Within HSE06, trigonal RbLiCrO$_4$ [P31c] is found to have a theoretical largest E$_g$ near the Fermi energy of 4.572 eV and a theoretical energy gap between occupied and unoccupied states of 4.572 eV.
A Pd substitutional on Ta (Pd$_{Ta}$) in cubic KTaO$_3$ [Pm$\bar{3}$m] (site fraction 1/7) was studied in PBEsol, where its theoretical largest E$_g$ near the Fermi energy equals 1.758 eV and its theoretical energy gap between occupied and unoccupied states equals 0.000 eV. Experiment gives undoped KTaO3 (perovskite, Pm-3m) a band gap of 3.5 eV.
In substituting for Ga (site 4 of 7) in Ga7AlSe5S3 [P3m1] (1 in 21) was studied in r²SCAN0, where its theoretical largest E$_g$ near the Fermi energy equals 2.812 eV and its theoretical energy gap between occupied and unoccupied states equals 2.812 eV.
Within TM, beta-Mg$_2$SiO$_4$ is found to have a theoretical largest E$_g$ near the Fermi energy of 4.866 eV and a theoretical energy gap between occupied and unoccupied states of 4.866 eV. Measurements on Mg2SiO4 (forsterite, Pnma) find a band gap of 7.8 eV.
tetragonal SnGe$_2$Si$_5$ [I$\bar{4}$2m] was studied in SCAN0, where its theoretical largest E$_g$ near the Fermi energy equals 1.797 eV and its theoretical energy gap between occupied and unoccupied states equals 1.797 eV.
monoclinic ScGaO$_3$ [C2/c] was studied in HSE12s, where its theoretical largest E$_g$ near the Fermi energy equals 5.761 eV and its theoretical energy gap between occupied and unoccupied states equals 5.761 eV.
Within B1WC, a neutral O interstitial in Mg7ZnO8 [Cm] (32-atom cell) is found to have a theoretical largest E$_g$ near the Fermi energy of 4.187 eV and a theoretical energy gap between occupied and unoccupied states of 4.187 eV.
Within HSE06+D3(BJ), a Se substitutional on Cl (Se$_{Cl}$) (site 2 of 3) in monoclinic YBiCl$_6$ [C2] (site fraction 1/24) is found to have a theoretical largest E$_g$ near the Fermi energy of 2.564 eV, a theoretical energy gap between occupied and unoccupied states of 1.934 eV, a net magnetic moment of the simulation cell (spin only) of 1 μB and a largest local magnetic moment (spin contribution) of 0.555 μB.
Within HSE06, monoclinic IrN$_2$ [P2$_1$/c] is found to have a theoretical largest E$_g$ near the Fermi energy of 1.152 eV and a theoretical energy gap between occupied and unoccupied states of 1.152 eV.
Within r²SCAN0, tetragonal La$_2$CdZnAs$_2$O$_2$ [P$\bar{4}$m2] is found to have a theoretical largest E$_g$ near the Fermi energy of 2.574 eV and a theoretical energy gap between occupied and unoccupied states of 2.574 eV.
Within DD-RSH-CAM, monoclinic Mg$_3$Cd$_2$Zn$_2$O$_7$ [Cm] is found to have a theoretical largest E$_g$ near the Fermi energy of 3.758 eV and a theoretical energy gap between occupied and unoccupied states of 3.758 eV.
wolframite-type MgMoO$_4$ was studied in GW (G0W0 from r²SCAN), where its theoretical largest E$_g$ near the Fermi energy equals 4.240 eV and its theoretical energy gap between occupied and unoccupied states equals 4.240 eV. In the lab, MgMoO4 (C2/m) shows an optical gap of 4.97 eV (the energy at which the edge's Urbach tails converge, from 100 to 500 K, by optical absorption, on a single crystal).